{"formula": "Ca4GaSb", "sg": "R-3m, #166", "xc": "PBEsol", "energy of formation [eV/atom]": -0.58}
{"formula": "LaGa2", "sg": "P6/mmm, #191", "xc": "TPSS", "energy of formation [eV/atom]": -0.74, "lab value": "formation enthalpy = -208 kJ/mol (give or take 0.025, by direct synthesis calorimetry)"}
{"formula": "RuGe", "sg": "P63/mmc, #194", "case": "initialized in the wurtzite phase", "xc": "SCAN", "remark": "doubtful: it includes the strain energy of another functional's geometry", "energy of formation [eV/atom]": 0.14}
{"formula": "BiCrO2F2", "sg": "C2/c, #15", "xc": "PBE+U", "energy of formation [eV/atom]": -2.40}
{"formula": "rock salt silver chloride", "sg": "Fm-3m, #225", "xc": "r2SCAN", "energy of formation [eV/atom]": -0.62, "lab value": "formation enthalpy = -127 kJ/mol (298.15 K)"}
{"formula": "PbGeSSe", "sg": "R3m, #160", "xc": "PBEsol", "energy of formation [eV/atom]": -0.37}
{"formula": "sodium scandium tetrafluoride (NaScF4)", "sg": "R-3m, #166", "xc": "PBEsol", "energy of formation [eV/atom]": -3.55}
{"formula": "In4PAs2Sb", "sg": "Pm, #6", "xc": "PET-MAD-S 1.6 (machine-learned potential)", "energy of formation [eV/atom]": -0.31}
{"formula": "CaCu2S2", "sg": "I4/mmm, #139", "xc": "PBEsol", "energy of formation [eV/atom]": -0.91}
{"formula": "BiRuTi2O6", "sg": "R3, #146", "xc": "PBE", "energy of formation [eV/atom]": -1.88}
{"formula": "NbTa3Si4", "sg": "Pmmm, #47", "xc": "PBE", "remark": "doubtful: it includes the strain energy of another functional's geometry", "energy of formation [eV/atom]": -0.27}
{"formula": "YSc3Al3N7", "sg": "R3m, #160", "xc": "PBEsol", "energy of formation [eV/atom]": -1.63}
{"formula": "NbWTi2O8", "sg": "Cm", "xc": "r2SCAN+D3(BJ)-ATM", "energy of formation [eV/atom]": -2.85}
{"formula": "ZnFe2Se4", "sg": "Fd-3m, #227", "xc": "WC", "remark": "not the ground state; doubtful: it includes the strain energy of another functional's geometry", "energy of formation [eV/atom]": -0.22}
{"formula": "MgHgS10", "sg": "C2/m, #12", "xc": "r2SCAN+D3(BJ)", "remark": "doubtful: it includes the strain energy of another functional's geometry", "energy of formation [eV/atom]": -0.12}
{"formula": "AuGa3", "sg": "P63/mmc", "xc": "PBE+D4", "remark": "doubtful: it includes the strain energy of another functional's geometry", "energy of formation [eV/atom]": -0.03}
{"formula": "CsKH6HfO6", "sg": "R3", "xc": "r2SCAN", "energy of formation [eV/atom]": -1.82}
{"formula": "Ga3AlAs2Sb2", "sg": "Pmm2, #25", "xc": "r2SCAN+D3(BJ)", "remark": "doubtful: it includes the strain energy of another functional's geometry", "energy of formation [eV/atom]": -0.32}
{"formula": "B6N5As", "sg": "R32, #155", "xc": "TPSS", "remark": "doubtful: it includes the strain energy of another functional's geometry", "energy of formation [eV/atom]": -0.63}
{"formula": "HfTi3O8", "sg": "P-42m, #111", "xc": "PBEsol", "energy of formation [eV/atom]": -3.14}
{"formula": "Lu2YN3", "sg": "Immm, #71", "xc": "PBE", "remark": "doubtful", "energy of formation [eV/atom]": -1.73}
{"formula": "As2CO5", "sg": "Imm2", "xc": "PBE+D3(BJ)", "energy of formation [eV/atom]": -0.90}
{"formula": "Mg3ZnO4", "sg": "Cm", "xc": "LDA", "energy of formation [eV/atom]": -2.81}
{"formula": "ilmenite-type zinc metasilicate", "sg": "R-3, #148", "xc": "PBEsol", "energy of formation [eV/atom]": -2.25, "lab value": "ZnSiO3 (orthorhombic, Pbca): formation enthalpy = -1232 kJ/mol"}